Compound & Symmetry & measured & Method & Magnetic moment [μB per atom] \\
\hline
GeMoO4 & I41md & - & r2SCAN+U & 0.33 \\
TiRu7O16 & Immm & - & r2SCAN meta-GGA & 0.08 \\
Ba2FeScO6 & Fm-3m & - & r2SCAN+U & 0.00 \\
yttrium iridate & Fd-3m & - & r2SCAN meta-GGA & 0.18 \\
IrSnCrO6 & P42nm & - & r2SCAN+U & 0.11 \\
Fe2LaGe2 & I4/mmm & - & r2SCAN meta-GGA & 1.09 \\
NiCu2Ba2F12 & P-1 & - & r2SCAN+U & 0.12 \\
CrNaSe2 & R-3m & saturation moment per atom = 0.75 μB (single crystal, in a saturating field, 2 K, SQUID magnetometry) & r2SCAN meta-GGA & 0.75 \\
NiGaV3Se8 & R3m & - & r2SCAN meta-GGA & 0.00 \\
nickel(II) hexafluorosilicate & R-3 & - & r2SCAN+U & 0.25 \\
Fe2MgCu3O8 & R-3m & - & r2SCAN+U & 0.36 \\
RuBi6O12 & P-1 & - & r2SCAN meta-GGA & 0.00 \\